HfNbN2 (P-6m2), 3 + 3 superlattice by r2SCAN -> average DOS within approximately ±0.4 eV of the Fermi level 0.289 states/eV per atom
rhombohedral zirconium diselenide (R-3m) by evGW0@PBEsol -> computed energy gap 1.15 eV; vs measured: ZrSe2 (1T, P-3m1): band gap 1.1 eV
trigonal TaZr2W3C3 (P3m1) by r2SCAN -> ab-plane electron-phonon resistivity at 300 K 41.20 μΩ·cm, phonon contribution to the c-axis resistivity at 300 K 56.02 μΩ·cm, electron-phonon coupling constant λ 0.624, electron mean free path at 300 K 4.743 nm
trigonal zinc sulphide (P3m1) by PET-OMAD-S (machine-learned potential) -> volume per atom 19.2 Å³ per atom; vs measured: ZnS (16-layer polytype, P63mc): volume 19.78 Å³/atom (diffraction)